Computed values

SevenNet-l3i5 (machine-learned potential) predicts that TiBi2CaO6 in R3 has a Hill-averaged shear modulus GH of 31.04 GPa, an E_VRH of 82.27 GPa, an elastic stiffness constant C11 of 158.7 GPa, an elastic stiffness constant C12 of 103.6 GPa, an elastic stiffness constant C13 of 37.72 GPa and an elastic stiffness constant C33 of 90.96 GPa.
r2SCAN meta-GGA gives CaBe2Ge2-type Ir2YSi2 a lattice parameter along the a axis of 4.111 angstrom, a c of 9.830 angstrom, a crystallographic density Dx of 10.58 g/cc, a mean nearest-neighbour distance of 2.539 angstrom, a smallest first-neighbour distance of silicon of 2.364 angstrom and a largest Si–ligand distance in the first coordination shell of 2.423 angstrom. In experiments on it, a = 4.072, c = 9.72 Å (293 K, diffraction).